Simulation summary

Within r2SCAN+rVV10, tetragonal LaAgSb2 (P4/nmm) is found to have a total magnetic moment per atom of 0.0 μ_B/atom.
Within DFT-r2SCAN, trigonal LiMgAlH6 (P-31c) is found to have a theoretical Eg^dir of 4.45 eV.
monoclinic CuNi2Sb2O6(OH)4 (P21/c) was studied in DFT-HSE06, where its theoretical Eg^dir equals 3.48 eV.
Within PBEsol+U+V (U and V by linear response), monoclinic Li2AlCrO4 (P2/m) is found to have a largest atomic magnetic moment from PBEsol+U+V of 2.46 μB.
As measured, CaZn2N2 (trigonal P-3m1) has a band gap of 1.8 eV (powder, 300 K, diffuse reflectance). CaZn2N2 (Ibca) was studied in DFT-r2SCAN, where its theoretical energy gap equals 0.6 eV.
cubic LiRh2Tl (Fm-3m) was studied in DFT-r2SCAN, where its average volume per atom equals 15 Å³ per atom.
monoclinic Ca2(CN2)I2 (C2/m) was studied in a fit to the RPA's screening (on r2SCAN's bands), where its range-separation parameter μ equals 1.22 Å⁻¹.
Within r2SCAN+D4, monoclinic C4O2S4 (P21/c) is found to have a calculated density of 2.06 g/cc and a decomposition energy (negative if stable) of 271 meV/atom.